GeBiSbS4, free-standing 2D crystal, two layers, parallel, S over Ge by rev-vdW-DF2 → lattice parameter a 3.896 Å, mean nearest-neighbour distance 2.678 Å, out-of-plane distance between the outermost atoms 23.09 Å, center-to-center interlayer distance 13.01 Å
aluminum vanadium oxide (AlVO4) (P63mc, hexagonal) by PBE → lattice parameter a 5.672 Å, length of lattice vector c 9.249 Å, crystal density 1.829 g/cm3, mean nearest-neighbour distance 1.720 Å, average bond length from V to its 4 closest atoms 1.712 Å
ordered Ta0.5Nb0.5N (P321, trigonal) by PBEsol → lattice parameter a 5.181 Å, length of lattice vector c 5.786 Å, crystal density 11.18 g/cm3, mean nearest-neighbour distance 2.073 Å, average bond length from N to its 5 closest atoms 2.130 Å
hexagonal La2O3 (P-3m1) by PBE → lattice parameter a 3.938 Å, length of lattice vector c 6.182 Å, crystal density 6.517 g/cm3, mean nearest-neighbour distance 2.443 Å, average bond length from La to its 7 closest atoms 2.541 Å [experimental value: a = 3.937, c = 6.13 Å (hexagonal), density = 6.51 g/cm³ (theoretical full density)]
AlGaPAs (R3m, rhombohedral) by PBE → lattice parameter a 3.975 Å, length of lattice vector c 19.47 Å, crystal density 3.788 g/cm3, mean nearest-neighbour distance 2.409 Å, average bond length from Ga to its 4 closest atoms 2.436 Å
iron iodide (FeI2), free-standing 2D crystal, two layers, parallel, I over Fe by rev-vdW-DF2 → lattice parameter a 3.957 Å, mean nearest-neighbour distance 2.803 Å, out-of-plane distance between the outermost atoms 10.02 Å, center-to-center interlayer distance 6.773 Å
lanthanum rhodium arsenide (LaRhAs) (I41md, tetragonal) by r2SCAN → lattice parameter a 4.201 Å, length of lattice vector c 14.97 Å, crystal density 7.962 g/cm3, mean nearest-neighbour distance 2.705 Å, average bond length from La to its 12 closest atoms 3.235 Å [experimental value: a = 4.187, c = 14.95 Å (diffraction)]
CoFe (P-6m2) by PBEsol → lattice parameter a 2.433 Å, length of lattice vector c 3.887 Å, crystal density 9.567 g/cm3, mean nearest-neighbour distance 2.398 Å, average bond length from Fe to its 12 closest atoms 2.415 Å [experimental value: CoFe (wairauite, Pm-3m): density = 8.23 g/cm³ (calculated from X-ray cell)]
Ce2TeI2, free-standing 2D crystal, two layers, turned 180°, I over I by PBE+D3(BJ) → lattice parameter a 4.346 Å, mean nearest-neighbour distance 3.146 Å, out-of-plane distance between the outermost atoms 19.34 Å, center-to-center interlayer distance 11.67 Å
gallium aluminum arsenide (Ga2AlAs3) (P3m1, trigonal) by PBEsol → lattice parameter a 4.024 Å, length of lattice vector c 9.846 Å, crystal density 4.706 g/cm3, mean nearest-neighbour distance 2.461 Å, average bond length from Ga to its 4 closest atoms 2.465 Å
calcium chloride (CaCl2), free-standing 2D crystal, two layers, parallel, Cl over Ca by PBE+D3(BJ) → lattice parameter a 4.087 Å, mean nearest-neighbour distance 2.743 Å, out-of-plane distance between the outermost atoms 8.474 Å, center-to-center interlayer distance 5.665 Å
ZrNBr, free-standing 2D crystal by PBE+D3(BJ) → lattice parameter a 3.627 Å, mean nearest-neighbour distance 2.387 Å, out-of-plane distance between the outermost atoms 6.563 Å
indium gallium aluminum antimonide (In2GaAlSb4) (P-4m2, tetragonal) by r2SCAN → lattice parameter a 4.492 Å, length of lattice vector c 12.72 Å, crystal density 5.262 g/cm3, mean nearest-neighbour distance 2.722 Å, average bond length from Sb to its 4 closest atoms 2.753 Å
SnZnTe2, sheet, two layers, turned 180°, Te over a hollow by r2SCAN+D3(BJ) → lattice parameter a 4.276 Å, mean nearest-neighbour distance 2.706 Å, out-of-plane distance between the outermost atoms 13.36 Å, center-to-center interlayer distance 8.317 Å
tantalum sulfide (TaS2), free-standing 2D crystal, two layers, parallel, S over Ta by r2SCAN+D3(BJ) → lattice parameter a 3.368 Å, mean nearest-neighbour distance 2.466 Å, out-of-plane distance between the outermost atoms 9.090 Å, center-to-center interlayer distance 6.053 Å
titanium selenide (TiSe2), free-standing 2D crystal, two layers, parallel, Se over a deeper Se by PBE+D3(BJ) → lattice parameter a 3.477 Å, mean nearest-neighbour distance 2.543 Å, out-of-plane distance between the outermost atoms 9.075 Å, center-to-center interlayer distance 5.939 Å